Computed values

Ge1 Se3 (space group Pmn2_1) was studied in r²SCAN+rVV10, where its volume equals 27.5 Å³ per atom.
Within r2SCAN, MgThN2 (magnesium thorium nitride) (space group R-3m) is found to have a volume of 14.8 Å³ per atom.
Ba3Sc4O9 (barium scandium oxide) (space group P-31c) was studied in HSE06, where its volume equals 14.3 Å³ per atom.
Cu9 Ni2 S16 Ta4 Zn1 (space group I-42m) was studied in r2SCAN, where its volume equals 20.5 Å³ per atom.
Within r²SCAN+rVV10, HfZrSnO5 (space group Cmc21) is found to have a volume of 15.2 Å³ per atom.
Bi2 Se6 Te1 (space group Pnma) was studied in r²SCAN+rVV10, where its volume equals 28.6 Å³ per atom.
As1 Ba1 N1 Sn2 (space group P-3m1) was studied in r2SCAN, where its volume equals 34.1 Å³ per atom.
chalcopyrite MgSnP2 was studied in r2SCAN, where its volume equals 25.0 Å³ per atom.
Cu3ZnO4 (copper zinc oxide) (space group P4_2/mmc) was studied in r²SCAN+rVV10, where its volume equals 10.9 Å³ per atom.
Ni3Si4O10(O2)2 (space group P-1) was studied in r²SCAN+U, where its volume equals 11.0 Å³ per atom.
intermetallic Mn2HfAl (space group Fm-3m) was studied in r2SCAN, where its volume equals 15.5 Å³ per atom.
intermetallic NdAlBi2 (space group P2_1/m) was studied in r²SCAN+rVV10, where its volume equals 29.9 Å³ per atom.
Within r2SCAN, Cu2PtSi (space group I4/mcm) is found to have a volume of 12.8 Å³ per atom.
HgWI6 (mercury tungsten iodide) (space group P-1) was studied in r²SCAN+rVV10, where its volume equals 40.8 Å³ per atom.
Within r2SCAN, BaCrHfO6 (barium chromium hafnium oxide) (space group P2_1/m) is found to have a volume of 17.2 Å³ per atom.
Ti3CrCo4Si4 (space group P-62m) was studied in r2SCAN, where its volume equals 12.6 Å³ per atom.
Within r2SCAN, Ba3InBi3 (space group Cmcm) (no spin) is found to have a volume of 43.2 Å³ per atom.
Cd1 Cu2 Ge1 Se3 Te1 (space group Cm) was studied in r²SCAN+rVV10, where its volume equals 24.1 Å³ per atom.
Within r2SCAN, LaMoN3 (lanthanum molybdenum nitride) (space group P4mm) is found to have a volume of 13.7 Å³ per atom.
Within rev-vdW-DF2, Cl3 Li1 S1 Ti1 (space group P-3) is found to have a volume of 20.3 Å³ per atom.
Sr3SnOS4 (space group Pa-3) was studied in r2SCAN, where its volume equals 24.4 Å³ per atom.
Measurements on Al2Se3 (Cc) find a volume of 24.63 Å³/atom (diffraction). Al2Se3 (aluminum selenide) (space group Cmc2_1) (no spin) was studied in r²SCAN+rVV10, where its volume equals 24.5 Å³ per atom.
Pt1 S6 Sb1 V1 (space group P2/m) was studied in HSE06+D3, where its volume equals 19.1 Å³ per atom.
SnSi3 (space group C2) was studied in r2SCAN, where its volume equals 24.1 Å³ per atom.